Calculated properties

tetragonal MgCd₂HgS₄ (I4̄2m) by PET-OMat-S (machine-learned potential) → E_f -0.7 eV/atom
triclinic PCl₂ (P1̄) by vdW-DF-C09 → atomic volume 24 Å³ per atom
tetragonal AgGa₂PSe₂ (I4̄m2), (001) biaxial strain, ε = +0.5% by mBJ → calculated VBM–CBM gap 1.4 eV
monoclinic HfMnO₄ (P2₁/c) by PBEsol → atomic volume 11 Å³ per atom
Ag4SnSiS2Te4 (Cm), +3.6% uniaxial strain along [010] by HSE06 → atomic volume 29 Å³ per atom
orthorhombic MnFe₅Pt₆ (Cmmm), in the MnFe₅Ni₆ lattice by r2SCAN → magnetization M 1.6 μ_B/atom
tetragonal In₂B₃N₅ (I4̄m2) by B3LYP → calculated lowest direct bandgap 2.114 eV
monoclinic Pb₂MnWO₆ (lead manganese tungstate) (C2/m), moments aligned ↑↑↓ by LDA+U → magnetization M 0.2 μ_B/atom
HgCuBrI (P3m1) by PBEsol → E_f -0.2 eV/atom
orthorhombic HfTe₅ (hafnium pentatelluride) (Cmcm) by B3LYP → calculated lowest direct bandgap 0.384 eV; vs lab value: band gap 0.03 eV (single crystal, 185 K, ARPES)
orthorhombic LuMoFe (Imma) by PBEsol → DOS near EF (about ±0.2 eV) 0.833 states/eV per atom, DOS spin polarization near EF -15.06 %, highest spin moment of any atom 1.117 μB
Cs2AgAuCl5F (Fmm2) by PET-MAD-S 1.6+D3(BJ) (machine-learned potential) → atomic volume 27 Å³ per atom
monoclinic Nb₂Mo₅W₅ (P2/c), (001) biaxial strain, ε = +1% by HISS → atomic volume 16 Å³ per atom
cubic ScHfIrCo (F4̄3m), +2% (110) biaxial strain, out-of-plane dimension fixed by PBEsol → magnetization M 0.2 μ_B/atom
SrHfPb2O6 (F-43m) by r²SCAN+rVV10 → calculated VBM–CBM gap 3.2 eV
BaMgAu (P4/nmm) by mBEEF → DOS near EF (about ±0.2 eV) 0.716 states/eV per atom
V2TiSi2C5 (P3m1), +1% biaxial strain in the (0001) plane by r2SCAN → strain energy per atom 2.800 meV/atom, mean biaxial stress (tension positive) 4.055 GPa
triclinic CaGe₂O₅, (001) biaxial strain, ε = -0.75% by HSE06 → calculated VBM–CBM gap 4.7 eV
trigonal In₅AlP₄As₂ (P3m1), (112̄0) biaxial strain, ε = +2% by PBEsol → strain energy per atom 7.841 meV/atom, mean biaxial stress (tension positive) 2.334 GPa
orthorhombic CrIrTe (Cmcm) by optB88-vdW → atomic volume 21 Å³ per atom
rhombohedral NaBrF₂ (R3̄m), -3.6% (0001) biaxial strain, out-of-plane dimension fixed by HSE06 → average nearest-neighbor distance 2.060 Å, smallest first-neighbour distance of sodium 2.337 Å, first-shell Na bond distance (max.) 2.337 Å
triclinic C₆H₆N₂O₂Te (P1̄), at 1 GPa by PET-OMat-S+D3(BJ) (machine-learned potential) (remark: without LO-TO splitting) → ω_max(Γ) 3323 cm-1
wurtzite HgS (P63mc) by PET-OMat-S (machine-learned potential) → atomic volume 27 Å³ per atom; vs lab value: HgS (F-43m): volume 25.05 Å³/atom (diffraction)
tetragonal Nd₂CuO₄ (neodymium cuprate) (I4/mmm) by PBEsol+DMFT → max. long-lived d moment (PM state) 0.170 μB, largest instantaneous d-shell magnetic moment 0.763 μB, effective mass enhancement 1.661
rhombohedral Hf₆NO (R3̄) by PBEsol → DOS near EF (about ±0.2 eV) 0.505 states/eV per atom, G_VRH 85.86 GPa, VRH-averaged elastic modulus E 218.3 GPa, single-crystal elastic constant C11 266.7 GPa, single-crystal elastic constant C12 106.8 GPa, single-crystal elastic constant C13 105.7 GPa
monoclinic SrCaO₄ (C2) by MACE-MPA-0 (machine-learned potential) → min. optical phonon freq. at Γ (imag. as negative) 118.3 cm-1
triclinic PSnF₇ (P1̄) by evGW0@PBEsol → calculated lowest direct bandgap 8.291 eV
tetragonal BeCdPb₂As₄ (I4̄), uniaxial strain ε = -3.6% along [110] by MS1 → DOS near EF (about ±0.2 eV) 0.064 states/eV per atom
tetragonal Sb₃Se₃O₂ (I4/mmm) by rev-vdW-DF2 → atomic volume 21 Å³ per atom
cubic TaIrCo₄ (F4̄3m) by PBEsol+SOC → DOS near EF (about ±0.2 eV) 1.609 states/eV per atom, highest spin moment of any atom 1.254 μB, largest magnitude of the atomic orbital moment μL 0.084 μB
MoPt7 (P-6m2) by PBEsol → B0 291 GPa
tetragonal FeRhPt (I4mm), under +3.6% shear between [001] and [100] by PBEsol (remark: not the ground state) → DOS near EF (about ±0.2 eV) 1.317 states/eV per atom, average electron speed at the Fermi level 3.409 10⁵ m/s, DOS spin polarization near EF 24.98 %, highest spin moment of any atom 2.601 μB, strain energy per atom 7.440 meV/atom, shearing stress 4.999 GPa